DFT results

formula  space group  system  method  remark  result  experiment
Hf2TiTaN  P4/mmm, tetragonal  niobium-on-hafnium substitution (Nb_{Hf}), 1 out of 12  WC  -  density of states within about 0.4 eV of the Fermi energy 0.752 states/eV per atom  -
SrNi2P2(100) slab  I4/mmm, tetragonal  d_slab = 15.6 Å  HISS  -  theoretical band gap Eg 0.0 eV  bulk SrNi2P2 (Immm): band gap = 0 eV (a metal, no gap)
BiSbTe3  R3m, rhombohedral  two-dimensional crystal, thickness 1 layer  HSE03  -  theoretical band gap Eg 1.0 eV  -
Li2PtBr6  P-31m, trigonal  two-dimensional crystal, thickness 1 layer  rVV10  -  cleaving energy 0.2 J/m²  -
perovskite ErMnO3(001) slab  -  d_slab = 5.2 Å  HSE06 hybrid DFT  -  theoretical band gap Eg 3.0 eV  bulk ErMnO3 (hexagonal, P63cm): band gap = 1.6 eV (approximate value)
Ca3PBr3  Pm-3m, cubic  -  HSE06 hybrid DFT  -  theoretical band gap Eg 2.6 eV  -
MgPb3S4  R-3m  -  DFT (PBEsol)  -  V/N 24 Å^3/atom  -
B-type Y2O3  -  lead-on-yttrium substitution (Pb_{Y}) (site 2 of 3), 1 out of 12  r²SCAN+rVV10  -  total magnetization of the cell 1 Bohr magnetons; maximum local spin moment 0.181 Bohr magnetons  -
AgAuPdSn  F-43m, cubic  -  PET-OMat-S (machine-learned potential)  -  bulk elastic modulus 103 GPa  -
SrCaNb2O6  I-42m, tetragonal  bismuth-on-calcium substitution (Bi_{Ca}), 1 out of 4  r2SCAN meta-GGA  -  ΔE_sub 6.1 eV  -
TiAl3  I4/mmm, tetragonal  rhenium-on-titanium substitution (Re_{Ti}) (site 1 of 2), 25% Re substitution  revTPSS  -  density of states within about 0.4 eV of the Fermi energy 0.460 states/eV per atom  -
CdZn3S3Se  Pmm2, orthorhombic  arsenic-on-selenium substitution (As_{Se}), 1 out of 4  DFT (PBEsol)  doubtful  total magnetization of the cell 0.255 Bohr magnetons; maximum local spin moment 0.054 Bohr magnetons  -
MgTl2SiTe4  I-42m  (100) surface, 4.2 Å film  HSE06 hybrid DFT  -  theoretical band gap Eg 1.5 eV  -
Ca2Ir2Al  Immm, orthorhombic  -  DFT (PBEsol)  -  theoretical band gap Eg 0.0 eV  -
GeSi11C2  R3m  N substituting for C (site 1 of 2), 1 in 6  BEEF-vdW  -  density of states within about 0.4 eV of the Fermi energy 0.118 states/eV per atom  -
TaNi  P63/mmc  Ag substituting for Ni, 1 in 18  HSE06 hybrid DFT  -  ΔE_sub 1.8 eV  -
GaAl2As2Sb  Imm2, orthorhombic  -  DFT (PBEsol)  -  V/N 25 Å^3/atom  -
MgNiSi  P4/nmm, tetragonal  -  PET-OMat-S (machine-learned potential)  -  G_Hill 37.08 GPa; E_Hill 97.62 GPa; elastic stiffness coefficient c11 148.4 GPa; elastic stiffness coefficient c12 35.41 GPa; elastic stiffness coefficient c13 71.18 GPa; elastic stiffness coefficient c33 153.7 GPa  -
Ga7N2P5  I-4m2, tetragonal  cadmium-on-gallium substitution (Cd_{Ga}) (site 4 of 4), 14.3% Cd substitution  DFT-LDA  doubtful  total magnetization of the cell 0.158 Bohr magnetons; maximum local spin moment 0.057 Bohr magnetons  -
Hf3AlN  Cmcm, orthorhombic  lead-on-aluminum substitution (Pb_{Al}), 1 out of 6  PET-OMat-S (machine-learned potential)  -  ΔE_sub 1.1 eV  -
Ti2CF2  -  neutral fluorine vacancy (V_{F}) in a sheet, supercell of 45 atoms  r2SCAN meta-GGA  -  density of states within about 0.4 eV of the Fermi energy 0.351 states/eV per atom  -
FeAl2B2  P4/mbm, tetragonal  cadmium-on-aluminum substitution (Cd_{Al}), 1 out of 16  HSE06 hybrid DFT  -  density of states within about 0.4 eV of the Fermi energy 0.183 states/eV per atom; spin polarisation near the Fermi level -20.18 %; total magnetization of the cell 9.673 Bohr magnetons; maximum local spin moment 1.687 Bohr magnetons  -
Zn3S2Se  P6_3mc, hexagonal  cadmium-on-zinc substitution (Cd_{Zn}) (next to 3 S and 1 Se), 1 out of 24  PBEsol+D3(BJ)  doubtful: it includes the strain energy of another functional's geometry  ΔE_sub 0.4 eV  -
Ge5Si2C  Cmm2, orthorhombic  neutral copper in an interstitial position (Cu_{i}), supercell of 32 atoms  r2SCAN meta-GGA  -  largest displacement of a host atom 0.099 Å  -